cobalt tantalum silicide (Co3Ta2Si4) in No. 164 | MACE-MPA-0 (machine-learned potential) | volume per atom 14.4 Å^3/atom
mercury telluride (HgTe) in No. 194 | PET-MAD-S 1.6 (machine-learned potential) (remark: doubtful: it relaxed to a cell whose proportions differ from the given one's by over 8%) | volume per atom 35.6 Å^3/atom [observed: HgTe (F-43m): volume = 33.50 Å³/atom (diffraction)]
Ir4SiGe in P-6m2 | RPBE | volume per atom 14.5 Å^3/atom
CsSrClI2 in No. 123 | DFT-PBE | volume per atom 48.4 Å^3/atom
Ca2SiN2Cl2 in C2/m, at 2 GPa | revPBE | volume per atom 19.8 Å^3/atom
ordered Sn0.375Si0.625 in No. 15 | PET-OMat-S (machine-learned potential) | volume per atom 25.7 Å^3/atom
intermetallic Ta4Co6RhCu in No. 8 | DFT-PBEsol | volume per atom 12.7 Å^3/atom
Ga4AlAs5 in Imm2, -1.5% uniaxial strain along [100] | SevenNet-0 (machine-learned potential) | volume per atom 23.6 Å^3/atom